Simulation summary

SnPt2S6 (P-31m) (+1% biaxial strain in the (0001) plane) was studied in PBE+D3(BJ), where its lattice constant a equals 6.267 Å, its lattice constant c equals 5.372 Å, its density equals 6.373 g/cm³, its mean distance to the nearest neighbour equals 2.422 Å, its shortest distance from Sn to its first shell of neighbours equals 2.569 Å and its longest distance from Sn to its first shell of neighbours equals 2.569 Å.
Within PBE, orthorhombic TiZr2O6 (Immm, orthorhombic) is found to have a volume of 10.6 Å³ per atom.
Within RPBE, spinel Co3O4 ((001) biaxial strain, ε = +4.5%) (remark: doubtful) is found to have a volume of 9.7 Å³ per atom. Measurements on unstrained Co3O4 (Fd-3m) find a volume of 9.37 Å³/atom (diffraction).
Within PBE, tetragonal ordered Sn0.125Ge0.125Si0.75 (P-42m, tetragonal) (pressure: 0.5 GPa) is found to have a lattice constant a of 5.633 Å, a lattice constant c of 5.641 Å, a density of 3.339 g/cm³, a mean distance to the nearest neighbour of 2.417 Å, a shortest distance from Sn to its first shell of neighbours of 2.547 Å and a longest distance from Sn to its first shell of neighbours of 2.547 Å.
Within PBE, Tc2FeAs (I-4) is found to have a volume of 14.0 Å³ per atom.
Within PBE+D3(BJ), alpha-Sn (Fd-3m) is found to have a volume of 35.5 Å³ per atom. In experiments on it, the volume is 34.19 Å³/atom (diffraction).
Within optB88-vdW, tetragonal CoNi6Cu (P4/mmm, tetragonal) (+1.6% axial strain in the [001] direction) is found to have a density of states within about 0.2 eV of the Fermi level of 1.179 states/eV per atom, a spin polarisation near the Fermi level of -71.57 % and a largest spin moment on one atom of 1.674 μB.
tetragonal MnCr2O4 (I4_1md, tetragonal) was studied in PBE (remark: doubtful: it includes the strain energy of another functional's geometry), where its energy of formation equals -1.84 eV per atom.
Within PBE, tetragonal Pb2NbSnO6 (P4/mmm, tetragonal) is found to have a volume of 14.1 Å³ per atom.
hexagonal Cd3SeTe2 (P6_3mc, hexagonal) was studied in HSE06@PBE, where its computed smallest direct gap equals 1.056 eV.
tetragonal ordered Cs0.5Rb0.5SnI3 (P4/mmm, tetragonal) was studied in PET-OMat-S (machine-learned potential), where its energy of formation equals -1.04 eV per atom.
Within PBE0@PBE, trigonal ordered Mg0.25Zn0.75O (P3m1, trigonal) ((10-10) biaxial strain, ε = -2.25%) is found to have a computed band gap of 3.56 eV. As measured, Mg0.25Zn0.75O (alloy, wurtzite, P63mc) has a band gap of 3.8 eV (film, 300 K, optical absorption).